Simulation summary

compound	space group	system	functional	remark	result	lab value
AgNCO	No. 63	-	HSE06+D3(BJ)	-	calculated largest gap near EF 3.491 eV; calculated energy gap between occupied and unoccupied states 3.491 eV	optical gap 4.0 eV (optical)
Pt3Au2Cu4(100) surface	No. 12	12.0 Å thin film	r2SCAN	-	specific surface energy 1.7 J/m²	-
Fe5Co4Ni	No. 83	neutral Fe-site vacancy (VFe) (next to 8 Co), 30 atoms per supercell	SOGGA	-	DOS within ~0.4 eV of EF 0.847 states/eV per atom; spin polarisation in the vicinity of the Fermi level -59.95 %; net spin magnetization integrated over the cell 60.68 Bohr magnetons; largest on-site spin moment 2.714 Bohr magnetons	-
WPt3Cu2	No. 123	-	r2SCAN	-	a-axis lattice constant 2.784 Å; unit-cell parameter c 10.93 Å; D_calc 17.58 g/cm3; average nearest-neighbor distance 2.661 Å; shortest interatomic distance 2.616 Å	-
NbOsSb	No. 216	neutral Os-site vacancy (VOs), 24 atoms per supercell	MS1	doubtful: the moment doesn't fit the electron count, so bands are partly filled on this k-mesh	net spin magnetization integrated over the cell 0.889 Bohr magnetons; largest on-site spin moment 0.158 Bohr magnetons	-
Ir2ZnAl(110) surface	No. 225	6.3 Å thin film	LDA	-	work function φ 5.3 eV	-
SrPdAg4	P-6m2	-	r2SCAN	-	DOS within ~0.4 eV of EF 0.290 states/eV per atom	-
2H-tungsten ditelluride	-	-	vdW-DF-C09	-	cell volume per atom 25 A^3/atom	-
Au6MgCu7	No. 38	-	r2SCAN	-	mean nearest-neighbour (NN) distance of copper for a coordination number of 10 2.671 Å	-
La2ZnGe	No. 225	neutral La-site vacancy (VLa), 32 atoms per supercell	r2SCAN	-	mean outward relaxation of the nearest neighbours around the defect 0.069 Å; displacement d_max of the most displaced host atom 0.286 Å	-
Ga2Al2TeSe5	P1	-	r2SCAN	-	cell volume per atom 26 A^3/atom	-
Hf5ZrN4O6	No. 8	neutral Hf-site vacancy (VHf) (site 4 of 5), 32 atoms per supercell	optB86b-vdW	doubtful: differences from other cells or methods may come from unequal k-meshes, smearings or other settings	largest on-site spin moment 0.779 Bohr magnetons	-
ScPd6Sn2	No. 189	neutral antisite Sc on the Pd sublattice (ScPd) (13-fold site), 27 atoms per supercell	HSE06	-	DOS within ~0.4 eV of EF 0.243 states/eV per atom	-
Cs2Pd3S4(110) surface	No. 69	10.8 Å thin film	r2SCAN	-	average nearest-neighbor distance 2.573 Å; shortest interatomic distance 2.283 Å	-
Sc4GaAl3N8	No. 8	substitutional Si on the N site (SiN) (site 6 of 8), sublattice concentration 1/24	r2SCAN	-	net spin magnetization integrated over the cell 1 Bohr magnetons; largest on-site spin moment 0.068 Bohr magnetons	-
ScHfN2	P4/mmm	Zr substituting for Hf, 1 in 8	SevenNet-l3i5 (machine-learned potential)	-	substitution energy E_sub 0.2 eV	-